{"formula": "YAs3O8", "sg": "Cm", "xc": "HSE06@PBE", "theoretical band gap [eV]": 2.50}
{"formula": "ordered Hf0.25Ti0.75N", "sg": "R-3m", "case": "uniaxial strain ∥ [0001]: +2%", "xc": "GFN1-xTB (tight binding)", "volume [Å³ per atom]": 9.5}
{"formula": "InCuGa2", "sg": "P4/mmm", "xc": "TPSS", "remark": "doubtful: it includes the strain energy of another functional's geometry", "formation energy [eV per atom]": 0.10}
{"formula": "2H-MoTe2", "sg": "P63/mmc", "case": "at 1 GPa", "xc": "DFT-LDA", "mean electron effective mass [electron masses]": 0.43}
{"formula": "Ga4Ni9Mn3", "sg": "P4/mmm", "case": "under biaxial strain of +1.6% in the (001) plane", "xc": "PET-OMat-S (machine-learned potential)", "volume [Å³ per atom]": 12.0}
{"formula": "tetragonal TiPbO3", "xc": "DFT (PBEsol)", "volume [Å³ per atom]": 12.7, "measured": "volume = 12.68 Å³/atom (298 K, diffraction)"}
{"formula": "Sn2PO4Cl", "sg": "Ama2", "case": "-1.6% biaxial strain in the (001) plane", "xc": "DFT (PBEsol)", "lattice constant a [Å]": 12.87, "lattice constant b [Å]": 8.750, "lattice constant c [Å]": 4.804, "density [g/cm³]": 4.517, "mean distance to the nearest neighbour [Å]": 1.883, "shortest distance from O to its first shell of neighbours [Å]": 1.536, "measured": "Sn2PO4Cl (Ama2): a = 13.52, b = 8.673, c = 4.74 Å (diffraction, on the paper's own axes)"}
{"formula": "SnGe2Sb2Te6", "sg": "R3m", "xc": "r2SCAN+rVV10", "formation energy [eV per atom]": -0.11}
{"formula": "alpha-Li2O", "case": "under biaxial strain of +0.8% in the (111) plane", "xc": "DFT (PBEsol)", "lowest optical phonon at the zone centre (negative if imaginary) [cm⁻¹]": 434.8, "mean electronic relative permittivity": 2.959, "measured": "unstrained Li2O (Fm-3m): electronic permittivity = 2.68 (infrared reflectivity)"}
{"formula": "BaSrZr2O6", "sg": "Pmm2", "xc": "DFT (PBEsol)", "volume [Å³ per atom]": 14.4}
{"formula": "NiMnFe", "sg": "Fmm2", "case": "uniaxial strain ∥ [100]: +1%", "xc": "DFT (PBE)", "net magnetic moment [μB per atom]": 0.00}
{"formula": "TiO2", "sg": "P4_2/nmc", "xc": "HSE06 hybrid DFT", "theoretical band gap [eV]": 3.99, "measured": "TiO2 (phase not stated): band gap = 3.1 eV (approximate)"}
{"formula": "wurtzite GaN", "sg": "P6_3mc", "case": "under biaxial strain of -0.75% in the (0001) plane", "xc": "Stillinger-Weber (force field)", "energy relative to the unstrained cell [meV/atom]": 1.657, "mean in-plane stress, positive in tension [GPa]": -3.107}
{"formula": "ordered Hf0.4Zr0.6N", "sg": "R-3m", "case": "uniaxial strain ∥ [1-100]: -2.4%", "xc": "DFT (PBEsol)", "mean transverse strain [%]": 0.705}
{"formula": "SnNaP", "sg": "P4/nmm", "xc": "HSE06 hybrid DFT", "theoretical band gap [eV]": 0.00, "measured": "SnNaP (P63mc): optical gap = 0.95 eV (from a Tauc plot for an indirect gap, at an unstated temperature, by diffuse reflectance)"}
{"formula": "Cs2MnS2", "sg": "Ibam", "case": "+0.75% uniaxial strain along [001]", "xc": "DFT (PBEsol)", "largest spin moment on one atom [μB]": 4.159, "energy relative to the unstrained cell [meV/atom]": 0.219, "uniaxial stress, positive in tension [GPa]": 0.330}
{"formula": "AlInO3", "sg": "R3c", "xc": "DFT (PBE)", "mean electron effective mass [electron masses]": 0.27}
{"formula": "MnTe", "sg": "Cmc2_1", "xc": "DFT (PBEsol)", "lattice constant a [Å]": 4.376, "lattice constant b [Å]": 7.378, "lattice constant c [Å]": 7.184, "density [g/cm³]": 5.227, "mean distance to the nearest neighbour [Å]": 2.654, "measured": "MnTe (hexagonal, P63/mmc): density = 6 g/cm³ (298 K)"}
{"formula": "Sr2NCl", "sg": "R-3m", "case": "under biaxial strain of -1.5% in the (0001) plane", "xc": "PET-MAD-S 1.6 (machine-learned potential)", "remark": "without LO-TO splitting", "highest zone-center phonon frequency [cm⁻¹]": 404}
{"formula": "ordered Al0.5Ga0.5P0.75As0.25", "sg": "Pm", "xc": "DFT (PBEsol)", "remark": "doubtful", "mean electron effective mass [electron masses]": 0.30}
{"formula": "La4Mn3FeSi4", "sg": "Pmm2", "case": "+3% biaxial strain in the (001) plane", "xc": "DFT (PBEsol)", "theoretical band gap [eV]": 0.00}
{"formula": "ReMo2NbS8", "sg": "Imm2", "xc": "DFT-LDA", "remark": "doubtful: it includes the strain energy of another functional's geometry", "formation energy [eV per atom]": -1.19}
{"formula": "AgGaSeS", "sg": "I212121", "xc": "LAK", "mean electron effective mass [electron masses]": 0.17}
{"formula": "ScSbSeTe2", "sg": "P2_1/m", "xc": "PBE+D3(BJ)", "mean distance from the Sc site to its 6 nearest neighbours [Å]": 2.826}
{"formula": "BiCdMg2Cl3", "sg": "P4/mmm", "xc": "PET-OMAD-S (machine-learned potential)", "shear modulus (Hill average) [GPa]": 23.30, "Young's modulus (Hill average) [GPa]": 58.82, "elastic constant C11 [GPa]": 78.52, "elastic constant C12 [GPa]": 15.51, "elastic constant C13 [GPa]": 22.52, "elastic constant C33 [GPa]": 96.33}
{"formula": "ZnSn2S2Se", "sg": "Imm2", "xc": "vdW-DF-cx", "formation energy [eV per atom]": -0.40}
{"formula": "hexagonal Li3P", "sg": "P6_3/mmc", "case": "under biaxial strain of +1% in the (0001) plane", "xc": "PBE+D3", "theoretical band gap [eV]": 0.70}
{"formula": "wurtzite SiGe", "sg": "P63mc", "case": "-1% uniaxial strain along [1-100]", "xc": "GFN1-xTB (tight binding)", "energy relative to the unstrained cell [meV/atom]": 0.799, "uniaxial stress, positive in tension [GPa]": -1.098}
{"formula": "ZrPbO3", "sg": "Pnma", "xc": "DFT (PBEsol)", "volume [Å³ per atom]": 13.9, "measured": "ZrPbO3 (Pbam): volume = 14.25 Å³/atom (300 K, diffraction)"}
{"formula": "ordered PbS0.2Te0.8", "sg": "I4/mmm", "xc": "PET-OMat-S (machine-learned potential)", "formation energy [eV per atom]": -0.41}
{"formula": "CoNiAl2", "sg": "Pmn21", "case": "on the lattice of CoNiSi2", "xc": "DFT (PBEsol)", "net magnetic moment [μB per atom]": 0.07}
{"formula": "WTi4CN4", "sg": "Imm2", "xc": "SevenNet-0 (machine-learned potential)", "lowest optical phonon at the zone centre (negative if imaginary) [cm⁻¹]": 56.96}